GaAlP2 in R3m | GGA-PBEsol | mean atomic volume: 20 Å³ per atom
ordered MgS₀.₅Se₀.₅ in P4̄m2, +0.5% uniaxial strain along [110] | GGA-PBEsol | mean atomic volume: 24 Å³ per atom
ordered Mg₀.₅Zn₀.₅O in Cm | GGA-PBEsol | mean atomic volume: 12 Å³ per atom
TiHf in Pmm2, +1% uniaxial strain along [100] | GGA-PBEsol | mean atomic volume: 19 Å³ per atom
ordered AlP₀.₂₅As₀.₇₅ in Cm | r²SCAN | mean atomic volume: 22 Å³ per atom
RuNi in R3̄m | GGA-PBEsol | mean atomic volume: 12 Å³ per atom
GePbCSn in R3m | PET-OMAD-S (machine-learned potential) | mean atomic volume: 22 Å³ per atom
ordered Sn₀.₃₇₅Si₀.₁₂₅Ge₀.₅ in Amm2, +0.8% uniaxial strain along [001] | GGA-PBE | mean atomic volume: 28 Å³ per atom
PtRu in P6̄m2, +1.5% biaxial strain in the (11-20) plane | PET-OMat-S (machine-learned potential) | mean atomic volume: 15 Å³ per atom
W2NbSi6 in C2/m | PET-OMat-S (machine-learned potential) | mean atomic volume: 14 Å³ per atom
PtMg₂Li in Fm3̄m, -1% biaxial strain in the (111) plane | GGA-PBE | mean atomic volume: 16 Å³ per atom
VNbO₅ in Cc, +1.5% uniaxial strain along [001] | GGA-PBE | mean atomic volume: 12 Å³ per atom
Ti in Im3̄m | spline MEAM (force field) | mean atomic volume: 18 Å³ per atom [measured: volume 17.68 Å³/atom (298 K, diffraction)]
CuPt in Amm2 | LDA | mean atomic volume: 14 Å³ per atom
ordered Ge₁.₅Si₁.₅N₄ in R3̄m, +2.4% uniaxial strain along [0001] | GGA-PBEsol | mean atomic volume: 9 Å³ per atom
NbZr₃C₄ in R3̄m, -2% biaxial strain in the (0001) plane | GGA-PBEsol | mean atomic volume: 12 Å³ per atom